{"compound": "SnGe3Se4", "space_group": "P21/m, monoclinic", "system": "2D sheet, 2 ML", "method": "LDA", "IP [eV]": 4.90}
{"compound": "Pt2Cu2Te3S", "space_group": "I4/mmm", "method": "r2SCAN", "mean density of states in a window of roughly ±0.4 eV centred on EF [states/eV per atom]": 0.505}
{"compound": "AuNiPdSn(11-20)", "space_group": "P3m1, trigonal", "system": "film thickness 4.0 Å", "method": "WC", "remark": "doubtful", "mean density of states in a window of roughly ±0.2 eV centred on EF [states/eV per atom]": 0.663}
{"compound": "ZnInAlS4", "space_group": "R3m", "system": "neutral Al-on-Zn antisite, 28-atom cell, from the pure elements", "method": "MACE-MPA-0 (machine-learned potential)", "E_f [eV]": -0.70}
{"compound": "Ni2Al5", "space_group": "R-3m, rhombohedral", "method": "LDA", "cell parameter a [angstrom]": 2.791, "c-axis lattice parameter [angstrom]": 42.33, "calculated density [g/cm^3]": 4.402, "average nearest-neighbor distance ⟨dNN⟩ [angstrom]": 2.473, "closest atom–atom distance [angstrom]": 2.415}
{"compound": "W2Mo5", "space_group": "R-3m", "method": "EAM (force field)", "lowest zone-center optical phonon frequency (negative if imaginary) [cm⁻¹]": 149.9}
{"compound": "Al2PSb", "space_group": "Pmn21, orthorhombic", "method": "PBE+D4", "ΔHf [eV atom⁻¹]": -0.31}
{"compound": "ScSi2NbO8", "space_group": "I-4m2, tetragonal", "method": "LDA", "ΔHf [eV atom⁻¹]": -3.33}
{"compound": "zinc-blende HgSe", "space_group": "F-43m", "system": "Bi substituting for Se, 1 in 16", "method": "r2SCAN+rVV10", "energy of substitution [eV]": 1.63}
{"compound": "Pt2Mo-type VNi2", "method": "LDA", "average volume per atom [Å³ per atom]": 10.6, "measured": "volume 11.57 Å³/atom (diffraction)"}
{"compound": "Nb", "space_group": "Im-3m", "system": "(001) surface, 11.4 Å film", "method": "PBE", "mean density of states in a window of roughly ±0.2 eV centred on EF [states/eV per atom]": 1.189}
{"compound": "SiGeO4", "space_group": "C2221, orthorhombic", "method": "PBEsol", "average volume per atom [Å³ per atom]": 14.6}